Calculated properties

In experiments on ZrO2 (P21/c), the volume is 11.74 Å³/atom (diffraction).
Q: What does PBEsol give for cotunnite-type zirconia?
A: The volume is 9.9 Å³/atom.